crystal	symmetry	case	theory	remark	result	observed
DyCuGe	P63mc	-	r2SCAN meta-GGA	-	bulk modulus 92 GPa	-
Al$_3$InAs$_4$	P$\bar{4}$3m	substitutional Ge on the As site (GeAs)	the study of a defect (r2SCAN, along one configuration coordinate)	-	Huang-Rhys factor of the defect 8.2; acceptor emission bandwidth at RT 0.27 eV	-
Ta2NiGe	P21/m	(001) surface, no spin	r2SCAN meta-GGA	-	E$_{vac}$ − E$_F$ 3.94 eV	-
Ag$_6$SiO$_8$S	I4$_1$/amd	H interstitial (H$_{\mathrm{i}}$)	a hydrogen-like model (on r2SCAN's band mass)	a hydrogen-like estimate	depth of the defect donor level from the conduction band edge (HSE06 hybrid functional) 0.12 eV; distance of the deepest charge transition level from the closer band edge, calculated with HSE06 0.12 eV	-
TiSc$_4$N$_5$	I4/mmm	-	r2SCAN meta-GGA	100% if the elements aren't told apart	area fraction of the dominant facet family in the Wulff shape 67 %	-
AlIn$_{10}$ZnHf$_4$	P4mm	-	r2SCAN+rVV10	-	crystal density 9.77 g/cm3; E$_{hull}$ (compound itself excluded from the hull) 60 meV per atom; cohesive energy per atom 3.86 eV/atom; DOS at E$_F$ 0.24 per eV per atom	-
Ca$_3$Si$_4$	Immm	-	r2SCAN meta-GGA	-	E$_{form}$ -0.51 eV/atom	Ca3Si4 (P63/m): formation enthalpy -284.2 kJ/mol (powder, 298 K, Knudsen effusion mass spectrometry and microbalance)
W$_4$Sr$_7$O$_{19}$	C2/m	(100) facet	r2SCAN+rVV10	-	valence band maximum below the vacuum level 6.24 eV	-
V$_{16}$OSe$_{15}$	Fmm2	-	r2SCAN meta-GGA	-	crystal density 5.85 g/cm3; E$_{hull}$ (compound itself excluded from the hull) 63 meV per atom; cohesive energy per atom 4.68 eV/atom	-
AgMnF6	P-1	-	r2SCAN+U	-	shear modulus μ 18 GPa; E-modulus 45 GPa	-
mitrofanovite Pt3Te4	R-3m	-	r2SCAN+rVV10	-	total magnetic moment per atom 0.00 μB/atom	-
CuBiOS	P4/nmm	-	r2SCAN+rVV10	-	crystal density 8.42 g/cm3; E$_{hull}$ (compound itself excluded from the hull) -32 meV per atom; cohesive energy per atom 3.96 eV/atom	-
HfSrO$_3$	R$\bar{3}$	-	r2SCAN meta-GGA	-	total magnetic moment per atom 0.00 μB/atom	-
InNi$_3$N	Pm$\bar{3}$m	(310) facet, no spin	r2SCAN meta-GGA	-	E$_{vac}$ − E$_F$ 4.57 eV	-
PdHg$_7$Ag$_{16}$Ge$_8$O$_{32}$	P1	-	r2SCAN meta-GGA	-	bulk modulus 58 GPa	-
AlIn$_3$P$_4$	P$\bar{4}$3m	-	r2SCAN+rVV10	-	crystal density 4.27 g/cm3; E$_{hull}$ (compound itself excluded from the hull) 9 meV per atom; cohesive energy per atom 3.67 eV/atom	-
2H-CuYO$_2$	P6$_3$/mmc	(10$\bar{1}$0) facet	r2SCAN meta-GGA	-	surface formation energy 0.87 J/m2	-
tellurite (TeO$_2$)	-	-	the RPA on parting layers (on PBEsol's orbitals, with r2SCAN+D4's spacing and relaxation)	-	exfoliation energy in the random phase approximation 21.8 meV/Å^2	-
Ag2MgGeSe4	I-4	Bi on Ge's site	the study of a defect (r2SCAN+rVV10, against HSE06's band edges)	-	ΔH$_f$ of the defect at E$_F$ = E$_{VBM}$ + E$_g$/2 in its most favorable growth limit 1.29 eV	-
SnAg$_3$Te$_3$	R$\bar{3}$	(0001) facet	r2SCAN meta-GGA	-	E$_{vac}$ − E$_F$ 4.68 eV	-
HfSe	Fm$\bar{3}$m	-	r2SCAN meta-GGA	-	volume per atom 19.7 Å^3/atom	-
NiFe$_2$B	Pnma	(111) facet	r2SCAN meta-GGA	-	E$_{vac}$ − E$_F$ 4.15 eV	-
BeCu$_2$SiTe$_4$	I$\bar{4}$2m	-	r2SCAN+rVV10	-	degree of elongation of the equilibrium particle shape 1.06; equilibrium crystal shape (ECS) flatness 1; area fraction of the dominant facet family in the Wulff shape 47 %; weighted surface energy γ̄ (Wulff shape) 0.55 J/m2; formation energy at a particle size of 5 nm -0.058 eV/atom; Wulff crystal sphericity 0.95	-
TaAlB4	P6/mmm	-	r2SCAN meta-GGA	-	shear modulus μ 186 GPa; E-modulus 443 GPa	-